Simulation summary

Within PET-OMAD-S (machine-learned potential), SnTaPb₂O₆ (P4/mmm) (at p = 2.5 GPa) is found to have a volume of 13 Å³ per atom. Within PW91, cubic perovskite LaScO3 (Pm-3m) is found to have a volume of 13 Å³ per atom. When LaScO3 (Pnma) is measured, the volume is 13.31 Å³/atom (diffraction). InGa3TeSe3 (P3m1) was studied in PBE+D3(BJ), where its volume equals 27 Å³ per atom. Within PET-OMat-S (machine-learned potential), NbVO₄ (Cmmm) is found to have a volume of 12 Å³ per atom. Within r²SCAN, ordered Zr₀.₅Ti₀.₅N (P6̄m2) (+0.75% (0001) biaxial strain) is found to have a volume of 11 Å³ per atom. Within PET-OMat-S+D3(BJ) (machine-learned potential), Ga3Sc2InN6 (P3m1) is found to have a shear modulus (Hill average) of 118.5 GPa, a Young's modulus (Hill average) of 296.9 GPa, an elastic constant C11 of 383.7 GPa, an elastic constant C12 of 126.0 GPa, an elastic constant C13 of 91.83 GPa and an elastic constant C33 of 415.1 GPa. L12 Ni₃Ti (Pm3̄m) was studied in r2SCAN+rVV10 (remark: doubtful: the average over energy may be far from the value at the Fermi level itself, and can even change the other way), where its density of states within about 0.2 eV of the Fermi level equals 0.395 states/eV per atom and its mean Fermi velocity equals 2.171 10⁵ m/s. A sheet of Hf3Se5Te (+1.6% uniaxial strain along a shortest lattice vector) was studied in GLLB-SC, where its theoretical smallest direct gap equals 1.918 eV. Within GFN1-xTB (tight binding), willemite-II silicon nitride (I4̄3d) (+3% (001) biaxial strain) (remark: doubtful) is found to have a hole mass (harmonic mean over directions) of 2.507 m_e. TaTiSi₄ (F222) (+2% (010) biaxial strain) was studied in MS2, where its density of states within about 0.2 eV of the Fermi level equals 0.265 states/eV per atom. Within LDA, Al₅CuAu₄ (P6̄m2) is found to have a volume of 16 Å³ per atom. Pt₂Mn₅Re (Amm2) was studied in PBEsol, where its formation energy equals -0.2 eV per atom. hexagonal WC (P-6m2) was studied in LDA, where its formation energy equals -0.2 eV per atom. In the lab, it shows a formation enthalpy of -38.1 kJ/mol (hexagonal, 298 K, error above 10%). Within LDA, Ga₅CuS₈ (P4̄2m) (remark: doubtful: it includes the strain energy of another functional's geometry) is found to have a formation energy of -0.7 eV per atom. Within PBEsol, Sc₃GaIn₄N₈ (P3m1) is found to have a formation energy of -0.7 eV per atom. Within MACE-MPA-0 (machine-learned potential), InScSe₃ (Cm) is found to have a bulk modulus of 28 GPa. V₂Nb₃N₅ (R3̄m) was studied in PET-OMat-S (machine-learned potential), where its shear modulus (Hill average) equals 101.2 GPa, its Young's modulus (Hill average) equals 270.4 GPa, its elastic constant C11 equals 402.1 GPa, its elastic constant C12 equals 185.0 GPa, its elastic constant C13 equals 237.9 GPa and its elastic constant C33 equals 355.0 GPa. Within r²SCAN, Hf₂ZnMgO₆ (R3) (remark: doubtful) is found to have a hole mass (harmonic mean over directions) of 2.333 m_e. Within PBEsol, Co₃Fe (Cmmm) (-1.2% (001) biaxial strain) is found to have a volume of 10 Å³ per atom. Within GFN1-xTB (tight binding), wurtzite indium phosphide is found to have a shear modulus (Hill average) of 25.05 GPa, a Young's modulus (Hill average) of 66.90 GPa, an elastic constant C11 of 102.3 GPa, an elastic constant C12 of 53.14 GPa, an elastic constant C13 of 43.19 GPa and an elastic constant C33 of 126.7 GPa. In experiments on InP (F-43m), the Young's modulus is 95 GPa (polycrystal). In experiments on InP (zincblende, F-43m), the shear modulus is 36.5 GPa (isotropic polycrystal average). Within PBEsol, Ni₂LuB₂Ge (I4/mmm) is found to have a density of 8.512 g/cm³, a mean distance to the nearest neighbour of 2.140 Å, a lattice constant a of 3.927 Å and a lattice constant c of 9.780 Å. Within LDA, HgCs₄P₂ (R3̄m) (remark: doubtful: it includes the strain energy of another functional's geometry) is found to have a formation energy of -0.4 eV per atom. ZnCd₅O₆ (Amm2) was studied in PBEsol, where its volume equals 15 Å³ per atom. Within r²SCAN, Sc2InGaS6 (R3) is found to have a hole mass (harmonic mean over directions) of 0.568 m_e.